When Ag$_{2}$InGaO$_{4}$ [P$\bar{3}$m1] is calculated with MACE-MPA-0+D3(BJ) (machine-learned potential), the elastic constant C$_{44}$ is 17.04 GPa and the VRH Poisson's ratio is 0.354.

We ran HSE06 hybrid DFT on KAg$_{2}$SbSe$_{4}$ [I$\bar{4}$2m] (ε$_{biax}$ = -0.5% in the (100) plane) and found that its theoretical bandgap energy is 1.07 eV.

When CaSc2ZrO6 [R3] (at 7.5 GPa) is calculated with rigid-ion Morse (force field), the atomic volume is 12.2 A^3/atom.

When SrCo2GeP [I4mm] is calculated with DFT (PBEsol), the electrical resistivity at 300 K is 26.7 μΩ·cm.

We ran r2SCAN meta-GGA on HZnOF [Pnma] ([100], [010] shear strain component = +3%) (remark: without LO-TO splitting) and found that its highest phonon wavenumber at q = 0 (without LO–TO splitting) is 3689 cm⁻¹.

We ran GFN1-xTB (tight binding) on Sn$_{3}$Ge$_{8}$Pb [P3m1] (ε$_{biax}$ = -0.75% in the (11$\bar{2}$0) plane) (remark: without LO-TO splitting) and found that its highest phonon wavenumber at q = 0 (without LO–TO splitting) is 242 cm⁻¹.

When HfVSe$_{4}$ [P2/m] is calculated with rVV10, the total magnetic moment per atom is 0.19 μ_B/atom.

When Sr$_{2}$HfS$_{4}$ [I4/mmm] (constrained to the Ba$_{2}$HfS$_{4}$ lattice) is calculated with HSE06 hybrid DFT, the theoretical minimum direct band gap is 1.878 eV.

We ran HSE06 hybrid DFT on Mg$_{2}$Y$_{3}$Sc [P4/mmm] (+3% axial strain along [100] at fixed cross-section) and found that its N(E) within ~0.2 eV of E$_{F}$ is 0.997 states/eV per atom.

Experiment gives SnCu (P63/mmc) a volume of 19.33 Å³/atom (diffraction). When SnCu [P6/mmm] is calculated with r2SCAN+rVV10, the atomic volume is 18.9 A^3/atom.

We ran DFT (PBEsol) on KRhTe2 [R-3m] (remark: doubtful) and found that its harmonic average of the effective mass of holes over crystal directions is 0.549 m₀.

We ran DFT-LDA on Ge$_{2}$N$_{2}$O [Cmc2$_{1}$] (uniaxially strained by +1% along [010]) and found that its strain energy is 0.503 meV per atom and its uniaxial stress (tension positive) is 1.393 GPa.

We ran r2SCAN meta-GGA on Ti$_{3}$ZnIn$_{2}$ [P4/mmm] and found that its lattice parameter along the a axis is 2.946 Å, its cell parameter along the c axis is 12.23 Å, its mass density is 6.861 g/cm^3, its avg. NN distance r$_{NN}$ is 2.846 Å and its avg. distance from In to its 12 NNs is 2.984 Å.

We ran r2SCAN meta-GGA on InGa$_{6}$P$_{7}$ [R3m] and found that its atomic volume is 21.0 A^3/atom.

When Ti$_{2}$VCu [P4$_{2}$/mmc] is calculated with HSE06 hybrid DFT, the N(E) within ~0.2 eV of E$_{F}$ is 0.614 states/eV per atom.

When HfW [P4/nmm] is calculated with r2SCAN meta-GGA, the N(E) within ~0.2 eV of E$_{F}$ is 1.217 states/eV per atom, the Fermi velocity averaged over the Fermi surface is 3.296 10⁵ m/s, the Drude plasma energy ħω_p averaged over directions is 5.151 eV, the basal-plane Drude plasma energy ħω_p is 5.705 eV, the intraband plasma energy for polarisation parallel to the c axis is 3.808 eV and the direction-averaged ρλ is 7.650 10⁻¹⁶ Ω m².

We ran r2SCAN+D3(BJ)-ATM+SOC on Rb$_{2}$ScInI$_{2}$Br$_{4}$ [P$\bar{1}$] and found that its heat of formation is -1.80 eV/atom.

We ran HSE06 hybrid DFT on Ga$_{3}$AlPAs$_{3}$ [R3m] (at p = 4 GPa) and found that its lowest Γ-point phonon frequency excluding acoustic modes (imaginary reported as negative) is 52.58 cm⁻¹.

We ran DFT (PBEsol) on Sr$_{2}$AgAuO$_{4}$ [C2/m] (ε$_{biax}$ = +1% in the (100) plane) and found that its theoretical minimum direct band gap is 0.946 eV.

We ran HISS+SOC on TaAl4 [I4/m] and found that its theoretical bandgap energy is 0.00 eV.

We ran r2SCAN+D3(BJ)-ATM on Mg$_{3}$In$_{2}$O$_{6}$ [R3m] and found that its heat of formation is -2.36 eV/atom.

When HfPd$_{6}$Zn [P4/mmm] is calculated with r2SCAN meta-GGA, the lattice parameter along the a axis is 3.945 Å, the cell parameter along the c axis is 7.811 Å, the mass density is 12.06 g/cm^3, the avg. NN distance r$_{NN}$ is 2.763 Å, the minimum first-shell coordination distance d$_{min}$ of Hf is 2.789 Å and the longest Hf–X distance (X = first-shell neighbor) is 2.797 Å.

When MgV2Ga4 [I4/mmm] is calculated with HSE06 hybrid DFT, the atomic volume is 15.4 A^3/atom.

When ZnBiAsSe [R3m] is calculated with HSE06 hybrid DFT, the CBM effective mass is 0.12 m₀.